First-principles data

* C15 GdFe$_2$ in Fd$\bar{3}$m: AM05 E$_{form}$ -0.04 eV atom⁻¹; vs lab value: formation enthalpy = -35 kJ/mol (at 298 K, by solution calorimetry)